According to r2SCAN meta-GGA, the Sc-Au-Ga compound Sc3Au4Ga4 in Immm has a ⟨ε_2^inter⟩ (800–2500 nm) of 32.
According to r2SCAN+rVV10, CsCeTe2 in P63/mmc has a computed band-gap energy of 1.0 eV.
At the r2SCAN meta-GGA level, Ti3Cu3La3Sr6O20 in Cm shows a ⟨V_Bader⟩(Sr) of 16.0 Å³, a ⟨V_Bader⟩(La) of 18.0 Å³, a ⟨V_Bader⟩(Cu) of 9.3 Å³, a ⟨V_Bader⟩(Ti) of 6.6 Å³ and a ⟨V_Bader⟩(O) of 12.9 Å³.
According to r2SCAN+rVV10, SbSO4F3 in P212121 has an EFG V_zz (Sb) of 14.8 ×10²¹ V/m², an EFG asymmetry parameter η at the Sb site of 0.99, an abs(C_Q) for Sb of 194 MHz, a Sb NQR frequency ν_NQR (highest line) of 51.4 MHz, an EFG V_zz (S) of -4.34 ×10²¹ V/m² and an EFG asymmetry parameter η at the S site of 0.32.
According to r2SCAN meta-GGA, the Y-Rh-Ga compound YRhGa in Pnma has an abs(C_Q) for Ga of 22.1 MHz and a Ga NQR frequency ν_NQR (highest line) of 12.3 MHz.
According to r2SCAN meta-GGA, the Ca-Zn-Al compound CaZn17Al in R3m has a density of electronic states at ε_F of 0.28 per eV per atom.
According to r2SCAN meta-GGA, Ca7Tl3N2 in Cmmm has a ⟨ε_2^inter⟩ (800–2500 nm) of 7.8.
According to r2SCAN meta-GGA, C13H17N3O4 in P-1 has a r2SCAN band gap without spin-orbit coupling of 2.29 eV.
According to HSE06 hybrid DFT, YPdAs (yttrium palladium arsenide) in P63mc has a computed band-gap energy of 0.0 eV.
According to r2SCAN meta-GGA, the Mg-Cu compound Mg3Cu2 in P4/mbm has a formation energy of 0.0 eV atom⁻¹.
At the r2SCAN meta-GGA level, the Au-In-Sn compound Au3InSn in P21/m shows an interband contribution to ε_2 at 3 eV of 8.6 and an interband contribution to ε_2 at 5 eV of 4.6.
At the r2SCAN+rVV10 level, CsPa2Cl8 (cesium protactinium chloride) in P-1 shows an average net Bader charge per Cs atom of 0.90 e, an average net Bader charge per Pa atom of 2.36 e and an average net Bader charge per Cl atom of -0.70 e.
At the HSE06 hybrid DFT level, AgClF2 in P-1 shows a max abs(m) in Ag atomic spheres of 0.60 μ_B.
According to r2SCAN+U, Y2FeAlO6 (yttrium iron aluminum oxide) in P21/c has a C44 of 141 GPa, a C55 of 113 GPa, a C66 of 95.6 GPa, a C15 of -2.2 GPa, a C25 of -8.3 GPa and a C35 of 10.8 GPa.
According to r2SCAN meta-GGA, the Ca-Pd-Pt compound Ca2Pd2Pt in C2/c has an abs(C_Q) for Pd of 182 MHz and a Pd NQR frequency ν_NQR (highest line) of 53.1 MHz.
According to r2SCAN+U, V4O7F5 in P1 has a C11 of 75.0 GPa, a C12 of 8.1 GPa, a C13 of -15.4 GPa, a C22 of 118 GPa, a C23 of 23.5 GPa and a C33 of 73.5 GPa.
According to r2SCAN meta-GGA, Na2B2S7 in C2/c has a hole mass 11° off the c-axis of 1.5 m₀, an effective hole mass parallel to b of 2.1 m₀ and a hole effective mass at 11° from the a* axis of 4.2 m₀.
At the r2SCAN+rVV10 level, Na2PbUSe4 (sodium lead uranium selenide) in P2/m shows a spacing between the uppermost valence band and the next one of like spin of 0.30 eV.
According to r2SCAN meta-GGA, the Ca-Cu-Ag compound CaCu4Ag in F-43m (remark: metallic, and in good metals electrons carry most of the heat) has a Wiedemann–Franz estimate of κ_e at room temperature of 72 W m⁻¹ K⁻¹, a K/G of 2.83, a longitudinal wave velocity of 4.44 km s⁻¹, a transverse sound velocity of 2.17 km s⁻¹, a mean sound velocity v_m of 2.44 km s⁻¹, a θ_D of 295 K and a minimum lattice thermal conductivity κ_min of 0.80 W m⁻¹ K⁻¹.
Measurements on SrZnO2 (Pnma) find a band gap of 3.95 eV (nanostructure, optical absorption edge). According to GW (G₀W₀@r2SCAN), SrZnO2 in Pnma has a computed lowest direct bandgap of 4.41 eV, a quasiparticle renormalization factor Z at the VBM of 0.77, a quasiparticle renormalization factor Z at the CBM of 0.83, a computed band gap with SOC of 4.41 eV and a computed minimum vertical band gap in the presence of SOC of 4.41 eV.
According to r2SCAN meta-GGA, NiPt2 in P-3m1 has an optical reflectivity R at 450 nm of 66 %, an optical reflectivity R at 550 nm of 70 %, an optical reflectivity R at 633 nm of 71 % and an optical reflectivity R at 650 nm of 72 %.
According to r2SCAN+rVV10, vanadium monotelluride in P4/nmm has a K/G of 1.47, a longitudinal wave velocity of 2.90 km s⁻¹, a transverse sound velocity of 1.73 km s⁻¹, a mean sound velocity v_m of 1.92 km s⁻¹, a θ_D of 194 K and a minimum lattice thermal conductivity κ_min of 0.41 W m⁻¹ K⁻¹.
According to r2SCAN meta-GGA, the Y-Sc-Pt-Ga compound YScPt2Ga4 in Amm2 has an optical reflectivity R at 450 nm of 51 %, an optical reflectivity R at 550 nm of 53 %, an optical reflectivity R at 633 nm of 55 % and an optical reflectivity R at 650 nm of 54 %.
At the r2SCAN meta-GGA level, the La-Cu-In compound La2CuIn in P4/mmm shows a La local moment of 0.10 μ_B and a Cu local moment of 0.04 μ_B.